Hf2 K1 La1 O6 (I-42m) / vdW-DF-cx / calculated direct gap Eg,dir: 3.972 eV
polar orthorhombic ZrO2 / HSEsol / calculated direct gap Eg,dir: 5.606 eV; vs measured: ZrO2 (monoclinic, P21/c): smallest direct gap = 5.3 eV (electron energy loss spectroscopy)
ordered AlP0.75As0.25 (I-42m), +1% equibiaxial strain in (001), other strain components zero / DFT (LDA) / calculated direct gap Eg,dir: 1.414 eV
NaLaTi2O6 (Amm2), +5.4% shear strain between [010] and [001] / hybrid DFT (HSE06) / calculated direct gap Eg,dir: 4.255 eV